First-principles data

According to r2SCAN meta-GGA, ZrTa₂Si₆ in C222 (-0.8% biaxial strain parallel to (010)) has an a-axis length of 4.830 Å, a lattice constant b of 8.385 Å, a c of 6.608 Å, a mass density of 7.715 g cm⁻³, an average nearest-neighbor distance ⟨d_NN⟩ of 2.575 Å and a min. Zr–1NN distance of 2.652 Å.
At the DFT (PBE) level, CoCu in R-3m (uniaxial strain ε = +0.75% along [11-20]) shows a DOS within ~0.2 eV of E_F of 0.941 states/eV per atom, a Fermi-surface average of v_F of 3.518 10⁵ m/s, a spin polarization P close to the Fermi level of -64.15 %, a largest single-site spin moment (m_max) of 1.607 μB, a strain energy per atom of 0.440 meV atom⁻¹ and a stress along the uniaxial loading direction (positive for tension) of 1.586 GPa.
At the MACE-MPA-0 (machine-learned potential) level, ScCrGa2 in P4/mmm (remark: not the ground state) shows a volume of 16.6 Å3/atom.
When Mo (Im-3m) is measured, the bulk modulus is 260.7 GPa (ultrasonic interferometry). At the DFT (PBE) level, Mo in Im-3m shows a B_0 of 260 GPa.
At the DFT (PBEsol) level, fcc In shows a DOS within ~0.2 eV of E_F of 0.470 states/eV per atom.
According to DFT (PBEsol), GeZrO₄ in Cmmm has an effective mass of electrons of 0.37 m0.
According to MACE-MPA-0 (machine-learned potential), MoReTe₄ in P-6m2 (remark: doubtful: it includes the strain energy of another functional's geometry) has an E_f of -0.02 eV atom⁻¹.
According to DFT (PBE), Mn₄AuZn₃ in P4/mmm (uniaxial strain ε = -1% along [100]) has a DOS within ~0.2 eV of E_F of 0.611 states/eV per atom, a spin polarization P close to the Fermi level of -34.12 %, a largest single-site spin moment (m_max) of 3.631 μB, a strain energy per atom of 0.158 meV atom⁻¹ and a stress along the uniaxial loading direction (positive for tension) of -0.194 GPa.
Experimentally, PdCu3 (Pm-3m) has a volume of 12.56 Å³/atom (diffraction). At the r2SCAN meta-GGA level, L12 PdCu₃ in Pm-3m shows a volume of 12.4 Å3/atom.
At the Stillinger-Weber (force field) level, ordered HgS₀.₅Se₀.₅ in P-4m2 shows an arithmetic mean of the Voigt and Reuss shear moduli of 21.27 GPa, a Hill-averaged Young's modulus of 56.99 GPa, an elastic tensor component C11 of 90.49 GPa, an elastic tensor component C12 of 38.98 GPa, an elastic tensor component C13 of 48.65 GPa and an elastic tensor component C33 of 80.33 GPa.
At the rev-vdW-DF2 level, ZrSSe in P3m1 shows an elastic tensor component C33 of 41.18 GPa and an elastic tensor component C44 of 11.46 GPa.
According to PBEsol+D3(BJ), Rb4Si2GeCS2 in Cm (+2.4% uniaxial strain along [100]) has an effective mass of electrons of 0.63 m0.
According to r2SCAN meta-GGA, Zn₂Cd₄SeTe₅ in Pmm2 (+1.6% biaxial strain parallel to (010)) has an a-axis length of 4.543 Å, a lattice constant b of 4.416 Å, a c of 19.41 Å, a mass density of 5.533 g cm⁻³, an average nearest-neighbor distance ⟨d_NN⟩ of 2.725 Å and a min. Cd–1NN distance of 2.694 Å.
At the r2SCAN meta-GGA level, eta-AuSn₄ in Ccce (-2.25% biaxial strain parallel to (001)) shows a calculated bandgap of 0.00 eV.
At the DFT (PBEsol) level, a sheet of NiV2O6 (+1.5% biaxial strain in its plane) shows a magnetization M of 0.22 μ_B/atom.
According to SevenNet-0 (machine-learned potential), Cu₂CdO₄ in Fd-3m has an arithmetic mean of the Voigt and Reuss shear moduli of 15.43 GPa, a Hill-averaged Young's modulus of 44.77 GPa, a ΔE relative to I41/amd of 70.56 meV atom⁻¹ and a ν_H of 0.450.
At the DFT (PBE) level, YSc₂N₃ in C2/m (+2% biaxial strain parallel to (100)) shows a calculated bandgap of 0.00 eV.
According to PBE+D3, In₅Bi₃ in I4/mcm (under 4 GPa) has a DOS within ~0.4 eV of E_F of 0.473 states/eV per atom.
At the MACE-MPA-0 (machine-learned potential) level, IrAg₂CuAl₂ in P-4m2 shows a volume of 18.2 Å3/atom.
At the DFT (PBEsol) level, YSc₂InN₄ in P2/m (under +3% shear between [100] and [010]) shows a strain energy per atom of 4.490 meV atom⁻¹ and a tangential stress of 3.907 GPa.
At the MACE-MPA-0 (machine-learned potential) level, Pt2PdNiSi4 in Pm (-1.2% biaxial strain in the (100) plane) shows a volume of 14.2 Å3/atom.
According to DFT (PBEsol), KSrCO₃F in P-6m2 (uniaxial strain ε = +4.5% along [0001]) has a static dielectric constant of 12.9.
According to DFT (PBE), ScGe₂NbO₆ in Amm2 (ε_biax = -3% in the (001) plane, all other strains zero) has a strain energy per atom of 20.93 meV atom⁻¹ and a half-trace of the in-plane stress tensor (compression negative) of -8.165 GPa.
At the PET-MAD-S 1.6 (machine-learned potential) level, SnSi₂O₆ in C2 shows a lowest optical phonon frequency at Γ (imaginary shown as negative) of 112.2 cm^-1.
At the DFT (PBE) level, AgInSeTe in I2₁2₁2₁ (-1.6% biaxial strain parallel to (001)) shows an a-axis length of 6.249 Å, a lattice constant b of 6.325 Å, a c of 12.79 Å, a mass density of 5.638 g cm⁻³, an average nearest-neighbor distance ⟨d_NN⟩ of 2.702 Å and a min. Te–1NN distance of 2.788 Å.
According to r2SCAN0, BaSrTiSnO₆ in Pmmm has a calculated bandgap of 5.02 eV.
At the r2SCAN meta-GGA level, InGaAsSb in R3m shows a DOS within ~0.2 eV of E_F of 0.081 states/eV per atom.
At the DFT (PBE) level, cubic spinel Ge₃N₄ shows a calculated minimum vertical band gap of 1.907 eV.
According to SevenNet-l3i5 (machine-learned potential), TaMo in Pm-3m (+1.5% biaxial strain in the (111) plane, other dimensions held) (remark: without LO-TO splitting) has a highest Γ-point phonon frequency of 151 cm^-1.
At the DFT (PBE) level, Ag₆AlBi in Pmm2 (uniaxial strain ε = +0.75% along [010]) shows an a-axis length of 4.702 Å, a lattice constant b of 6.577 Å, a c of 4.994 Å, a mass density of 9.496 g cm⁻³, an average nearest-neighbor distance ⟨d_NN⟩ of 2.880 Å and a min. Al–1NN distance of 2.864 Å.
According to DFT-LDA, Si₇C₉ in Pmm2 has a DOS within ~0.4 eV of E_F of 0.065 states/eV per atom.
At the r2SCAN meta-GGA level, Ti₂Si₃C₅ in P3m1 ([0001] axis strained by +1%, remaining dimensions unchanged) shows an average ε_∞ of 10.39 and a long-wavelength refractive index n_∞ averaged over polarisation directions of 3.223.